Simulation summary

compound & symmetry & system & experiment & method & remark & result \\
\hline
ScVCd & I4mm, No. 107 & - & - & r²SCAN & doubtful: it includes the strain energy of another functional's geometry & enthalpy of formation 0.14 eV per atom \\
hexagonal BN & - & uniaxially strained by -3% along [11-20], zero transverse strain & BN (hexagonal layered, P63/mmc): smallest direct gap = 6.36 eV (film, 300 K, photocurrent excitation spectroscopy) & GW (G₀W₀@PBEsol) & - & computed lowest direct band-gap energy E$_{dir}$ 5.281 eV \\
VOs$_2$Al & Fm-3m, No. 225 & - & - & GGA-PBEsol & - & cell volume per atom 13.4 Å³/atom \\
Sr$_2$LaNbO$_6$ & Pmm2, No. 25 & biaxially strained by +3% in the (001) plane & - & GGA-PBEsol & - & strain energy 9.074 meV per atom; average in-plane normal stress (+ tensile, − compressive) 2.687 GPa \\
CsBa$_2$PCl$_2$ & P-6m2, No. 187 & - & - & PET-OMat-S (machine-learned potential) & - & elastic stiffness constant C$_{44}$ 9.54 GPa \\
La$_2$ScGaO$_6$ & P4/mmm, No. 123 & - & - & r²SCAN & - & direction-averaged hole mass m$_h$ (harmonic mean) 0.794 mₑ \\
PtCu5 & Cmmm & - & - & rev-vdW-DF2 & - & density of states within about 0.2 eV of the Fermi energy 0.319 states/eV per atom \\
ordered Ta$_{0.5}$Nb$_{0.5}$Si$_{0.5}$Ge$_{0.5}$ & Pmm2, No. 25 & at p = 3 GPa & - & GGA-PBE & - & density of states within about 0.2 eV of the Fermi energy 0.365 states/eV per atom \\
CoTi & Pm-3m & on the lattice of CoFe & - & WC+SOC & doubtful & density of states within about 0.2 eV of the Fermi energy 1.223 states/eV per atom; maximum local spin moment 0.000 Bohr magnetons \\
ordered Ba$_{0.5}$Ca$_{0.5}$CuO$_2$ & Amm2, No. 38 & at p = 2 GPa & - & GGA-PBE & - & cell volume per atom 14.9 Å³/atom \\
chalcopyrite CuGaSe$_2$ & - & biaxially strained by +3% in the (001) plane & - & WC & - & lowest ω$_{opt}$(Γ) (< 0 if imaginary) 55.50 cm⁻¹ \\
ordered W$_{0.5}$Mo$_{0.5}$S$_{0.25}$Se$_{1.75}$ & Cm, No. 8 & - & - & HSE06@PBE & - & computed lowest direct band-gap energy E$_{dir}$ 1.678 eV \\
ZnGeN$_2$ & R-3m, No. 166 & - & - & GGA-PBE & - & elastic stiffness constant C$_{13}$ 77.88 GPa; elastic stiffness constant C$_{33}$ 386.2 GPa; elastic stiffness constant C$_{44}$ 37.77 GPa; ν (Hill average) 0.311; polycrystalline longitudinal sound velocity 6.576 km/s; transverse sound velocity v$_t$ of the polycrystalline aggregate 3.441 km/s \\
ordered GaP$_{0.6}$As$_{0.4}$ & R3m, No. 160 & +2.4% biaxial strain in (0001), no Poisson relaxation & - & PET-MAD-S 1.6+D3(BJ) (machine-learned potential) & - & strain energy 13.26 meV per atom; average in-plane normal stress (+ tensile, − compressive) 4.025 GPa \\
MnFePd$_3$Ni$_3$ & P4mm, No. 99 & - & - & MACE-MPA-0 (machine-learned potential) & - & arithmetic mean of the Voigt and Reuss shear moduli 74.33 GPa; E$_{Hill}$ 193.7 GPa; elastic stiffness constant C$_{11}$ 231.9 GPa; elastic stiffness constant C$_{12}$ 118.8 GPa; elastic stiffness constant C$_{13}$ 139.6 GPa; elastic stiffness constant C$_{33}$ 215.0 GPa \\
CuIO$_3$ & P6$_3$, No. 173 & - & - & GGA-PBEsol & - & computed lowest direct band-gap energy E$_{dir}$ 1.316 eV \\
Cs2SnGeBr6 & P4/m & +2.4% biaxial strain in the (100) plane & - & GGA-PBE & - & conduction-band effective mass 0.11 mₑ \\
ferberite (FeWO4) & P2/c & +2% uniaxial strain along [001], other dimensions held & unstrained FeWO4 (P2/c): ordered moment = 4.75 μB (for Fe, 30 K, neutron powder diffraction) & GGA-PBEsol & - & density of states within about 0.4 eV of the Fermi energy 0.475 states/eV per atom; near-E$_F$ spin polarization -99.74 %; maximum local spin moment 3.555 Bohr magnetons; strain energy 3.624 meV per atom; uniaxial stress (tension positive) 5.700 GPa \\
Ga$_4$SnO$_8$ & C2/m, No. 12 & biaxially strained by +3% in the (100) plane & - & MACE-MPA-0 (machine-learned potential) & - & cell volume per atom 12.3 Å³/atom \\
V$_2$MnSi & Fm-3m, No. 225 & - & - & GGA-PBEsol & - & enthalpy of formation -0.29 eV per atom \\
NdS & Fm-3m, No. 225 & biaxially strained by +2% in the (001) plane & - & GGA-PBE & - & density of states within about 0.2 eV of the Fermi energy 1.702 states/eV per atom; average Fermi velocity 1.409 10⁵ m/s; near-E$_F$ spin polarization 83.42 %; maximum local spin moment 3.244 Bohr magnetons; strain energy 6.912 meV per atom; average in-plane normal stress (+ tensile, − compressive) 2.539 GPa \\
InBAsSb & Pmm2, No. 25 & - & - & PBE+D4 & - & density of states within about 0.2 eV of the Fermi energy 0.468 states/eV per atom; average Fermi velocity 6.716 10⁵ m/s \\
ordered Sn$_{0.75}$Ge$_{0.25}$O$_2$ & I-42m, No. 121 & using the Zr$_3$GeO$_8$ cell parameters & - & GGA-PBEsol & - & mean nearest-neighbour (NN) spacing 1.947 Å; mean first-shell distance at the Sn site 2.113 Å \\
Zr4PtZn & C2/m & -1% biaxial strain in the (001) plane & - & GGA-PBEsol & - & density of states within about 0.2 eV of the Fermi energy 0.684 states/eV per atom; strain energy 2.606 meV per atom; average in-plane normal stress (+ tensile, − compressive) -2.114 GPa \\
YInAlN3 & Imm2 & at 8 GPa & - & r²SCAN & - & longest N bond length in the first coordination shell 2.394 Å; volumetric strain -3.824 % \\
HfNI & - & two-dimensional crystal, in-plane strain: +2%, biaxial & - & GGA-PBEsol & - & mean nearest-neighbour (NN) spacing 2.425 Å; thickness between the outermost atoms 6.802 Å; distance from iodine to the closest atom in its first coordination shell 3.054 Å; longest I bond length in the first coordination shell 3.745 Å \\
ordered WS$_{0.5}$Se$_{1.5}$ & - & two-dimensional crystal & - & SCAN & doubtful & EA 3.61 eV \\
SnSi$_2$O$_6$ & C2, No. 5 & - & - & GGA-PBEsol & - & mean distance between the silicon site and the 4 closest atoms 1.627 Å \\
MgZnW2O8 & P2 & - & - & PET-OMat-S (machine-learned potential) & without LO-TO splitting & highest optical phonon frequency at Γ 853 cm⁻¹ \\
SrPbTi2O6 & Pmm2 & - & - & PBEsol0 & - & computed lowest direct band-gap energy E$_{dir}$ 4.182 eV \\
Ge$_2$BiSbTe$_5$ & R3m, No. 160 & biaxially strained by -0.5% in the (0001) plane & - & rev-vdW-DF2 & doubtful & lattice parameter c 53.83 Å \\
AuCuO & Cmme, No. 67 & - & - & GGA-PBE & - & maximum zone-centre phonon frequency ω$_{max}$ of the modelled cell 634.0 cm⁻¹ \\